Computed values

## Mg6LaSc (P4/mmm)
DFT (PBEsol) results
remark: without LO-TO splitting
top optical phonon: 253 cm-1

## Hg2SSe (R3m)
DFT (r2SCAN) results
density: 7.660 g/cm³
mean distance to the nearest neighbour: 2.592 Å
lattice constant a: 4.279 Å
lattice constant c: 21.01 Å
mean distance from the Hg site to its 4 nearest neighbours: 2.623 Å

## PtRu$_{3}$Zr$_{2}$Si$_{3}$ (Amm2)
DFT (r2SCAN) results
volume: 15.1 Å³/atom

## gallium(III) nitride (GaN), +4.5% shear strain between [1-100] and [11-20]
DFT (PBEsol) results
remark: without LO-TO splitting
top optical phonon: 677 cm-1
experimental value: unstrained GaN (P63mc): highest zone-centre phonon 692 cm⁻¹ (300 K, inelastic x-ray scattering)